Compound; Symmetry; Case; Method; Remark; Result; observed
LiCdAs; F-43m; on the lattice of LiZnAs; PBEsol; -; electron effective mass m* 0.05 m_e; -
D022 VAl3; -; +4.5% uniaxial strain along [110]; r2SCAN; doubtful; DOS near E_F (about ±0.2 eV) 0.170 states/eV per atom; -
face-centered cubic Pd; -; -1% biaxial strain in the (001) plane; GFN1-xTB (tight binding); -; volume per atom 15.8 Å³/atom; unstrained Pd (Fm-3m): volume 14.71 Å³/atom (diffraction)
LiBeSb; P4/nmm; -; LDA; without LO-TO splitting; ω_max(Γ) 496 cm⁻¹; -